Simulation summary

- TaW$_3$ (No. 225): EAM (force field) shear modulus (Hill average) 130.2 GPa, Young's modulus (Hill average) 338.0 GPa, energy of mixing from Ta and W in the Im-3m structure -18.48 meV/atom, Poisson's ratio (Hill average) 0.298, longitudinal speed of sound in a polycrystal 4.918 km/s, transverse speed of sound in a polycrystal 2.640 km/s
- Mo$_3$WPt$_6$Au$_6$ (No. 107): MACE-MPA-0 (machine-learned potential) volume 16.7 Å³/atom
- Al$_2$O$_3$, (0001) surface slab, ~9 Å thick: DFT (PBE) ionization potential 6.59 eV
- CdZnTe2 (P-4m2): PBE0 calculated widest gap near the Fermi level 2.459 eV, calculated gap between filled and empty levels 2.459 eV
- CoCu$_4$ (100) surface (No. 12), slab thickness = 14.6 Å: DFT (PBE) work function 4.66 eV
- Al$_2$Cu (11$\bar{2}$0) surface (No. 164), slab thickness = 4.3 Å: EAM (force field) surface energy 1.30 J/m2
- ScTi$_3$N$_4$ (No. 65): GFN1-xTB (tight binding) shear modulus (Hill average) 91.27 GPa, Young's modulus (Hill average) 233.3 GPa
- Ga$_5$P$_2$As$_3$ (No. 8): HSE06@PBE calculated band gap 1.81 eV [measured: GaAs0.6P0.4 (alloy, F-43m): band gap 1.91 eV (300 K)]
- xenotime YPO$_4$ (No. 141): DFT (r2SCAN) formation energy -3.31 eV/atom
- LaGeSn (100) surface (No. 119), slab thickness = 6.5 Å: DFT (PBE) surface energy 0.74 J/m2
- Ag$_4$WO$_4$ (No. 139): DFT (LDA) (remark: without LO-TO splitting) highest zone-center phonon 782 cm-1
- monoclinic HfO$_2$ (010) surface (No. 14), slab thickness = 7.7 Å: DFT (PBEsol) mean distance to the nearest neighbour 2.001 Å, distance between the film's outermost nuclei 6.720 Å, shortest distance between two atoms 1.906 Å
- L10 PtPd, neutral antisite Pd on the Pt sublattice, biaxially strained by -0.5% in the (001) plane, supercell of 32 atoms, palladium-rich: PBE+rVV10L (remark: doubtful: it includes the strain energy of another functional's geometry) formation energy -0.02 eV
- C (No. 166): rev-vdW-DF2 volume 8.9 Å³/atom [measured: C (Fd-3m): volume 5.67 Å³/atom (293 K, diffraction)]
- clausthalite (PbSe), (110) facet, slab thickness = 4.3 Å: revPBE (remark: doubtful: it includes the strain energy of another functional's geometry) surface energy 0.16 J/m2
- CuIn2PS2 (I-4m2), (100) surface, 8.0 Å film: DFT (PBEsol) ionization potential 4.84 eV
- Ga$_3$AlP$_4$ (No. 156): DFT (PBE) calculated widest gap near the Fermi level 1.412 eV, calculated gap between filled and empty levels 1.412 eV
- SbP (No. 39), freestanding sheet, N = 4 layers: DFT (LDA) (remark: doubtful) density of states within about 0.2 eV of the Fermi level 0.121 states/eV per atom
- hexagonal MoP (11$\bar{2}$0) surface, slab thickness = 11.2 Å: DFT (PBEsol) density of states within about 0.2 eV of the Fermi level 0.727 states/eV per atom
- BaCa$_2$F$_6$ (No. 71): PET-MAD-S 1.6 (machine-learned potential) shear modulus (Hill average) 30.46 GPa, Young's modulus (Hill average) 80.47 GPa, Poisson's ratio (Hill average) 0.321, longitudinal speed of sound in a polycrystal 5.408 km/s, transverse speed of sound in a polycrystal 2.778 km/s, elastic Debye temperature 371.6 K
- V$_2$FePd (No. 123): PW91 density of states within about 0.4 eV of the Fermi level 1.161 states/eV per atom
- Ga$_3$As$_2$Sb (100) surface (No. 119), slab thickness = 8.4 Å: DFT (PBE) electron affinity 4.03 eV
- Sb$_2$Te$_3$ (No. 71): SevenNet-l3i5 (machine-learned potential) volume 32.5 Å³/atom [measured: Sb2Te3 (R-3m): volume 31.24 Å³/atom (diffraction)]
- Mg$_2$GeO$_4$ (No. 227), neutral vacancy on the Ge sublattice, 28-atom cell, chemical potentials of the pure elements: BLYP+D3 (remark: doubtful: it includes the strain energy of another functional's geometry) formation energy 12.16 eV
- rock-salt AgBr (No. 225), neutral Ag interstitial, Ag-rich environment, 32 atoms per supercell: DFT (r2SCAN) formation energy 1.91 eV
- WMoTe$_4$ (No. 31), freestanding sheet, 1L: r2SCAN+rVV10 calculated band gap 0.00 eV
- Cd3In (Immm): PET-OMAD-S (machine-learned potential) (remark: without LO-TO splitting) highest zone-center phonon 117 cm-1
- Al2PAs (R3m), (11-20) surface, 9.9 Å film: rev-vdW-DF2 electron affinity 4.80 eV
- Pt2SSeTe2 (P3m1), (11-20) surface, 5.8 Å film: DFT (PBEsol) (remark: doubtful) density of states within about 0.2 eV of the Fermi level 0.313 states/eV per atom
- WMo$_3$ (010) surface (No. 71), slab thickness = 4.4 Å: DFT (PBE) work function 4.10 eV
- InGaPAs (No. 156), neutral vacancy on the In sublattice (next to 4 As), supercell size: 32 atoms: DFT (PBEsol) (remark: doubtful: the moment doesn't fit the electron count, so bands are partly filled on this k-mesh) net spin moment of the cell 0.653 μB, largest spin moment on one atom 0.063 μB
- TaNbO$_5$ (100) surface (No. 31), slab thickness = 9.6 Å: DFT (PBEsol) electron affinity 4.07 eV